- Ti6PdSb (space group Pm-3): HISS volume per atom 16.6 Å³ per atom
- MgScNi (110) (space group P4/mmm), t_film = 6.7 Å: HSE06 (remark: doubtful: it includes the strain energy of another functional's geometry) surface energy γ 1.18 J m-2
- Hf2GeN (space group P63/mmc), C_N center, 1-in-8 replacement: HSE06 energy of substitution 0.64 eV
- SnGeSi6 (space group Pmm2): HSE06 computed maximum gap around the Fermi energy 0.796 eV, computed energy of the lowest unoccupied state relative to the highest occupied state 0.796 eV
- Na3LiH4Se4 (space group P2): LDA (remark: doubtful: it includes the strain energy of another functional's geometry) excess enthalpy over a mechanical mixture of Ama2 LiHSe and Ama2 NaHSe 15.94 meV/atom
- A15 Nb3Ge (space group Pm-3n), Pb_Ge center, 1-in-8 replacement: r2SCAN average DOS within approximately ±0.4 eV of the Fermi level 1.022 states/eV per atom
- TaZrS4 (space group P2/m), neutral V_S center (next to 1 Ta and 2 Zr), 24-atom simulation cell: rVV10 average DOS within approximately ±0.4 eV of the Fermi level 0.468 states/eV per atom
- Au7Ag6 (space group R-3m): PET-OMat-S (machine-learned potential) ΔEf 0.00 eV/atom
- Y2ScHf3Ir6 (space group Immm): PBEsol ΔEf -0.82 eV/atom
- CaLa3InSnGe4 (space group Pm): r2SCAN volume per atom 26.1 Å³ per atom
- SnSi3CGe3 (space group R3m), Ga_Sn center, 1-in-4 replacement: MS1 (remark: doubtful: it includes the strain energy of another functional's geometry) energy of substitution 0.25 eV
- Ti2InS (11-20) (space group R3m), t_film = 10.0 Å: r2SCAN computed band gap 0.00 eV
- KBrF4 (space group I4/mcm): LDA computed maximum gap around the Fermi energy 3.130 eV, computed energy of the lowest unoccupied state relative to the highest occupied state 3.130 eV
- La3Pd2Si2N3 (space group I4/mmm), Ga_Si center, 1-in-10 replacement: N12 (remark: doubtful: it includes the strain energy of another functional's geometry) energy of substitution 1.03 eV
- LaFeCN (100) (space group P4/nmm), t_film = 3.6 Å: PET-OMat-S (machine-learned potential) surface energy γ 1.38 J m-2
- In2SbSe (space group P4/mmm), (110) surface, 5.9 Å film: BEEF-vdW average DOS within approximately ±0.2 eV of the Fermi level 0.327 states/eV per atom
- Hf2V3Rh (space group R-3m), Sc substituting for Hf, 1 in 8: HSE06 (remark: doubtful: it includes the strain energy of another functional's geometry) energy of substitution 0.55 eV
- Y2C (space group Fd-3m): r2SCAN volume per atom 23.1 Å³ per atom [experiment: Y2C (R-3m): volume = 22.71 Å³/atom (diffraction)]
- K4OBr2 (space group I4/mmm), neutral V_O center, 35-atom cell, chemical potentials of the pure elements: r²SCAN+rVV10 defect formation enthalpy ΔHf 5.05 eV
- Hf4Se (space group I-42d), (100) surface, 4.1 Å film: r2SCAN vacuum work function 3.11 eV
- Nb3Se5 (space group P1), S_Se center (site 4 of 10), 1-in-30 replacement: HISS+SOC computed energy of the lowest unoccupied state relative to the highest occupied state 0.000 eV
- ScTiCu4GaAl (space group P4/mmm), neutral Ga_Al center, 32-atom cell, chemical potentials of the pure elements: r2SCAN defect formation enthalpy ΔHf 0.23 eV
- HfTaAu (100) (space group P4/nmm), t_film = 5.1 Å: r2SCAN average DOS within approximately ±0.2 eV of the Fermi level 0.927 states/eV per atom
- FePTe (001) (space group P21/c), t_film = 5.5 Å: r2SCAN mean distance to the closest neighbouring atom 2.283 Å, film thickness measured between the outermost atomic centers 3.620 Å, shortest interatomic contact 2.115 Å